First-principles data

Formula, Symmetry, Case, experiment, Theory, Remark, Result
triclinic Zn2HgSnTe2Se2, P1, -, -, r²SCAN, -, hole mass (harmonic mean over directions) 0.582 m_e
tetragonal GaMnCo2, P4/mmm, "initial structure: P4/mmm, variant 1", -, r²SCAN, doubtful, spin polarisation near the Fermi level 1.57 %
tetragonal ordered Lu2Sn0.5Si0.5S, I-4m2, -, -, rev-vdW-DF2+U, -, calculated band gap 0.0 eV
cubic Ag7PrO12, Im-3, [110] axis strained uniaxially by +0.75%, -, SevenNet-l3i5 (machine-learned potential), -, volume 13 Å³/atom
KB6, Pm-3m, -, -, r²SCAN, -, bulk modulus 140 GPa
NiAs-type PtBi, P63/mmc, -, volume 22.13 Å³/atom (diffraction), TM, -, volume 23 Å³/atom
Sc2Se3, R-3, -, -, GLLB-SC, -, hole mass (harmonic mean over directions) 0.398 m_e
Pt5ZnAl2, Cmmm, on the lattice of Ni5ZnAl2, -, r²SCAN, -, mean distance to the nearest neighbour 2.434 Å; mean distance from the Pt site to its 12 nearest neighbours 2.528 Å
tetragonal MnRu, P4/mmm, -, -, GGA-PBEsol, -, transverse speed of sound in a polycrystal 3.927 km/s; elastic Debye temperature 563.0 K
tetragonal ordered PbSe0.5S0.5, P4/mmm, -, -, GGA-PBEsol, -, volume 27 Å³/atom
orthorhombic Zn2MgSSe2, Cmc21, -, -, r2SCANh, -, calculated smallest direct gap 3.312 eV
BaTiSe3, P3m1, +3% shear strain between [0001] and [11-20], "unstrained BaTiSe3 (P31c): refractive index 3.2 (in the basal plane, polarised FTIR with ellipsometry)", GGA-PBEsol, doubtful, mean electronic relative permittivity 15.74; long-wavelength refractive index (mean over directions) 3.968
tetragonal Sn2Nb, I4/mmm, -, Sn2Nb (Fddd): volume 22.12 Å³/atom (diffraction), PET-MAD-S 1.6 (machine-learned potential), -, volume 21 Å³/atom
Ta4Nb5, I4/mmm, -, -, LDA, doubtful: it includes the strain energy of another functional's geometry, energy of formation 0.0 eV/atom
hexagonal ReUB3, P63/mmc, [11-20] axis strained uniaxially by +0.8%, -, GGA-PBEsol, -, lowest optical phonon at the zone centre (negative if imaginary) 122.9 cm⁻¹
BaSe2Mo2O11, Cmc21, +1.5% biaxial strain in the (010) plane, -, GGA-PBEsol, doubtful, hole mass (harmonic mean over directions) 3.933 m_e
monoclinic Al2Zn2Ti2Hf, Cm, "70% unlike-species pairs, Cm ordering", -, r2SCAN+SOC, -, density of states within about 0.4 eV of the Fermi level 0.685 states/eV per atom
Pt4NiCu3, P4/mmm, +1.5% uniaxial strain along [100], -, GGA-PBEsol, -, calculated band gap 0.0 eV
monoclinic ordered CdSn0.5Ge0.5As2, C2, -, -, TM, doubtful: it includes the strain energy of another functional's geometry, energy relative to the I-42m order -40.93 meV/atom
fluorite CaF2, -, -, "volume 13.59 Å³/atom (298 K, diffraction)", MACE-MPA-0 (machine-learned potential), -, volume 14 Å³/atom
trigonal ordered Cs0.5Na0.5Te0.5Se0.5, P3m1, -, -, PBEsol+D3(BJ), -, hole mass (harmonic mean over directions) 1.524 m_e
cubic perovskite AlLaO3, -, (001)-plane biaxial strain: -1%, "unstrained AlLaO3 (R-3c): band gap 5.6 eV (single crystal, optical measurement)", HSE06@PBE, -, calculated smallest direct gap 5.198 eV
orthorhombic SbVO4, Cmc21, -, -, PET-OMAD-S (machine-learned potential), -, shear modulus (Hill average) 30.34 GPa; Young's modulus (Hill average) 74.46 GPa; Poisson's ratio (Hill average) 0.227; longitudinal speed of sound in a polycrystal 4.066 km/s; transverse speed of sound in a polycrystal 2.416 km/s; elastic Debye temperature 342.3 K
monoclinic C3H9ClSn, P21/m, -, -, vdW-DF-cx, doubtful, mean electron mass 0.66 m_e